We ran PET-OMat-S (machine-learned potential) on CaCoP2Rh (space group I-4m2) and found that its G_Hill is 64.41 GPa, its VRH Young's modulus is 162.2 GPa, its C11 is 198.0 GPa, its C12 is 56.64 GPa, its C13 is 80.23 GPa and its C33 is 179.2 GPa.
We ran DFT-r2SCAN on a Co substitutional on Ni (site 2 of 5) in MoNbNi14 (space group P4/mmm) (1 in 28) and found that its D(E) averaged from about 0.4 eV below to about 0.4 eV above E_F is 0.955 states/eV per atom, its spin polarisation near the Fermi level is -50.13 %, its net spin magnetisation per cell is 8.926 Bohr magnetons and its maximum site-projected spin moment is 2.110 Bohr magnetons.
We ran DFT-PBEsol on Ba8Ir4CuAu3 (space group R3m) and found that its computed VBM–CBM gap is 0.0 eV.
When a neutral Ru-on-Cr antisite in CrN2Nb2Ru (space group P4mm) (24-atom cell, from the pure elements) is calculated with OFR2 (remark: doubtful: it includes the strain energy of another functional's geometry), the defect formation enthalpy ΔH_f is 0.6 eV.
We ran rVV10 on a neutral Li interstitial in Hf2Zr2S5Se3 (space group P3m1) (36-atom cell, from the pure elements) and found that its defect formation enthalpy ΔH_f is -1.6 eV.
We ran GLLB-SC on rock-salt SrS (space group Fm-3m) and found that its computed VBM–CBM gap is 4.9 eV. Experiment gives SrS (Fm-3m) a band gap of 4.1 eV.
We ran DFT-PBEsol on the (11-20) facet of Ag2La6Zn (space group P-3m1) (10.9 Å film) and found that its surface energy σ is 0.8 J m⁻².
When the (110) facet of HLaS2 (space group P21/m) (10.1 Å film) is calculated with DFT-HSE06, the ionization energy is 4.7 eV.
We ran DFT-r2SCAN on Ir substituting for Rh in Rh2CuGe (space group Fm-3m) (1 in 16) and found that its lattice constant a is 5.935 angstrom, its mean dopant–neighbour distance over the 8 closest atoms is 2.576 angstrom and its relative change in volume per atom is 0.140 %.
We ran PET-OMat-S (machine-learned potential) on Cr2Mn2TaV7 (space group I4mm) and found that its isotropic aggregate V_S is 2.723 km/s and its elastic-constant Debye temperature T_D is 388.6 K.
We ran DFT-r2SCAN on a neutral Cd monovacancy (site 3 of 7) in Cd7HgS4Se4 (space group P1) (32-atom cell) and found that its avg. 1NN radial relaxation around the defect (+ outward, − inward) is -0.135 angstrom and its largest host-atom relaxation distance is 0.192 angstrom.
When Bi substituting for Si in Zn2SiO4-V (space group Imma) (1 in 4) is calculated with SevenNet-l3i5+D3(BJ) (machine-learned potential), the substitutional energy is 6.0 eV.